DFT results

When Ga2 Ge2 O5 (P$\bar{3}$m1) is calculated with rVV10, the volume per atom is 12.2 A^3/atom.

When BaMn2As2 (I4/mmm) (+1% biaxial strain in the (001) plane) is calculated with CHGNet 0.3.0 (machine-learned potential), the volume per atom is 21.7 A^3/atom.

When MgCdZn2O4 (P3m1) (-0.5% biaxial strain in the (0001) plane) is calculated with PET-OMAD-S (machine-learned potential), the volume per atom is 12.8 A^3/atom.

When Mo1 N2 V1 (P$\bar{3}$m1) (biaxially strained by -1.5% in the (0001) plane) is calculated with DFT (PBEsol), the volume per atom is 8.9 A^3/atom.

We ran DFT (PBEsol) on tetragonal PbTiO3 (P4mm) (-3.6% biaxial strain in the (001) plane) and found that its volume per atom is 13.1 A^3/atom. Experimentally, unstrained PbTiO3 (P4mm) has a volume of 12.63 Å³/atom (diffraction).

When magnesium tin nitride (MgSnN$_{2}$) (R3m) is calculated with PET-OMAD-S (machine-learned potential), the volume per atom is 14.1 A^3/atom.

When Pb1 Pt3 S4 (Pmmm) is calculated with DFT (PBEsol), the volume per atom is 21.0 A^3/atom.

When Hg2ZnTe3 (C2) (-1% biaxial strain in the (100) plane) is calculated with DFT (PBEsol), the volume per atom is 28.1 A^3/atom.

When ordered Ga$_{0.5}$In$_{0.5}$As$_{0.5}$Sb$_{0.5}$ (P3m1) (biaxially strained by +0.75% in the (0001) plane) is calculated with DFT (r2SCAN), the volume per atom is 29.1 A^3/atom.

We ran DFT (PBEsol) on hcp rhenium (P6$_{3}$/mmc) and found that its volume per atom is 14.6 A^3/atom. Experimentally, it has a volume of 14.71 Å³/atom (diffraction).

When SrGaSi2 (P4/mmm) (at 0.5 GPa) is calculated with PET-OMat-S (machine-learned potential), the volume per atom is 20.9 A^3/atom.

When 14H-silicon carbide (P3m1) (biaxially strained by +1.5% in the (10$\bar{1}$0) plane) is calculated with GFN1-xTB (tight binding), the volume per atom is 11.5 A^3/atom. Experimentally, unstrained SiC (P3m1) has a volume of 10.35 Å³/atom (diffraction).